Benchmark for LaAg (Pm-3m)

### Bulk modulus
| source | value | notes |
|---|---|---|
| PET-OMAD-S (machine-learned potential) | 55.68 GPa | calculated |
| CHGNet 0.3.0 (machine-learned potential) | 49.11 GPa | calculated |
| PET-OMat-S (machine-learned potential) | 47.99 GPa | calculated |
| MACE-MPA-0 (machine-learned potential) | 48.1 GPa | calculated |
| PBE | 50.55 GPa | calculated |
| PBEsol | 57.96 GPa | calculated |
| LDA | 65 GPa | calculated |
| r2SCAN | 54.89 GPa | calculated |
| experiment | 48.9 GPa | 270 K, from measured elastic constants |

### C44
| source | value | notes |
|---|---|---|
| r2SCAN | 22.05 GPa | calculated |
| PBE | 21.71 GPa | calculated |
| PET-OMAD-S (machine-learned potential) | 18.82 GPa | calculated |
| PBEsol | 23.89 GPa | calculated |
| PET-OMat-S (machine-learned potential) | 18.68 GPa | calculated |
| CHGNet 0.3.0 (machine-learned potential) | 7.86 GPa | calculated |
| MACE-MPA-0 (machine-learned potential) | 22.03 GPa | calculated |
| experiment | 20.9 GPa | 270 K, elastic constant measurement |

### Debye temperature
| source | value | notes |
|---|---|---|
| PET-OMAD-S (machine-learned potential) | 120.8 K | calculated |
| PBE | 152 K | calculated |
| r2SCAN | 167.5 K | calculated |
| CHGNet 0.3.0 (machine-learned potential) | 100.7 K | calculated |
| PET-OMat-S (machine-learned potential) | 177.5 K | calculated |
| PBEsol | 152.2 K | calculated |
| experiment | 125 K | cubic, calorimetric |